Simulation summary

formula, space group, case, lab value, theory, remark, result
9R-BaRuO3, R-3m, -, volume = 13.78 Å³/atom (diffraction), r²SCAN, -, atomic volume 14 A^3/atom
Be12Mg3LiHPo8Te8, "P1, No. 1", treated as non-magnetic, -, r2SCAN+rVV10, -, ΔE_f -0.3 eV atom⁻¹
intermetallic Cs2AuGa7, "R-3m, No. 166", -, -, r2SCAN+rVV10, -, D_calc 5.42 g/cc; energy above the lowest-energy combination of other phases 119 meV per atom; E_coh 2.79 eV atom⁻¹; electronic DOS g(E_F) 0.28 per eV per atom
intermetallic Na2La7, "P-3m1, No. 164", -, -, r2SCAN+rVV10, -, atomic volume 38 A^3/atom
beryllium titanium nitride Be5TiN4, "R3m, No. 160", -, -, r²SCAN, -, atomic volume 7 A^3/atom
SrCaC2O6, "R-3, No. 148", -, -, r²SCAN, -, net magnetization 0.0 μB per atom
magnesium tin selenide MgSn2Se5, "P2/c, No. 13", -, -, HSE, -, calculated minimum direct energy gap 0.96 eV
Co3GdBaB3F, "P4/nmm, No. 129", -, -, r²SCAN, the magnetic order is undecided, net magnetization 0.8 μB per atom
rubidium metatitanate (Rb2TiO3), "Cmce, No. 64", -, -, DD-r2SCANH with spin-orbit coupling, -, "bandgap difference (lowest direct − fundamental, DD-r2SCANH) 0.02 eV"
TaAlBe8Pb2O14, "Pmc2_1, No. 26", -, -, r²SCAN, -, ΔE_f -2.8 eV atom⁻¹
zinc-blende cadmium sulfide, "F-43m, No. 216", -, "band gap = 2.42 eV (sphalerite, 298 K)", HSE, -, calculated band-gap energy 2.1 eV
NiSe2O7, "P2_1, No. 4", -, -, r2SCAN+U+rVV10, -, D_calc 3.92 g/cc; energy above the lowest-energy combination of other phases 36 meV per atom
thallium lead sulfide Tl2Pb2S3, "R-3m, No. 166", -, -, r2SCAN+rVV10, -, bulk elastic modulus 36 GPa
V, Im-3m, (110) surface, "V (bcc, Im-3m): mean surface energy = 2.5 J/m²", r²SCAN, -, E_surf 2.6 J m⁻²
magnesium nitride (Mg3N2), "Ia-3, No. 206", lithium-for-magnesium substitution (Li_{Mg}), -, "the study of a defect (r2SCAN, against HSE06's band edges, with one trapped carrier's self-interaction removed)", -, defect formation energy at mid-gap under the most favorable growth conditions 1.43 eV
sodium magnesium aluminum telluride NaMg3AlTe5, "P2_13, No. 198", -, -, r2SCAN+rVV10, -, ΔE_f -0.9 eV atom⁻¹
manganese rhodium zinc antimonide MnRh2ZnSb, "P4/nmm, No. 129", -, -, GGA-PBEsol, -, rigidity modulus 39 GPa; Young's modulus E 107 GPa
intermetallic ScFe2, "Fd-3m, No. 227", -, -, r²SCAN, -, D_calc 5.98 g/cc; energy above the lowest-energy combination of other phases -75 meV per atom; E_coh 4.61 eV atom⁻¹; electronic DOS g(E_F) 0.64 per eV per atom
potassium lanthanum telluride KLa3Te4, "R-3m, No. 166", -, -, r²SCAN, -, atomic volume 37 A^3/atom
CsK2Ag2H4I4F5, P-42m, -, -, r²SCAN, -, D_calc 3.98 g/cc; energy above the lowest-energy combination of other phases 6 meV per atom; E_coh 3.06 eV atom⁻¹
potassium platinum sulfide K2PtS, "Cmcm, No. 63", -, -, HSE, -, ΔE_f -0.8 eV atom⁻¹
cesium ruthenium aluminum arsenide CsRu4Al2As2, "P4/mmm, No. 123", -, -, r²SCAN, -, D_calc 6.96 g/cc; E_coh 4.71 eV atom⁻¹; electronic DOS g(E_F) 0.853 per eV per atom
cadmium beryllium telluride Cd8BeTe9, "C222, No. 21", -, -, r²SCAN, -, optical dielectric constant calculated with r2SCAN 10.01
Hf2TeI2, R3m, -, -, rev-vdW-DF2, -, atomic volume 27 A^3/atom
Cs2SiTe3, C2/m, -, -, HSE, -, calculated band-gap energy 1.9 eV
lithium mercury cadmium sulfide Li12HgCd5S12, "P-42m, No. 111", -, -, "derived from HSE06, and from the study of doping limits (r2SCAN+rVV10, against HSE06's band edges)", -, doping-limit window width 0.72 eV
Ti2RhGaLi2O8, "P2_12_12_1, No. 19", -, -, r2SCAN+U, -, D_calc 4.74 g/cc; energy above the lowest-energy combination of other phases 11 meV per atom
intermetallic Mg6Cu6Be, "R-3m, No. 166", -, -, r²SCAN, -, calculated band-gap energy 0.0 eV
scandium hafnium nitride ScHf2N, "R-3m, No. 166", -, -, r²SCAN, -, net magnetization 0.0 μB per atom
lithium strontium sulfide Li2SrS2, "P-3m1, No. 164", -, -, r2SCAN+rVV10, -, ΔE_f -1.9 eV atom⁻¹
ordered K0.5Na0.5P, "P2_12_12_1, No. 19", -, -, r²SCAN, -, rigidity modulus 12 GPa; Young's modulus E 31 GPa
titanium platinum gold carbide Ti3PtAuC2, "P2/m, No. 10", -, -, revTPSS, -, atomic volume 13 A^3/atom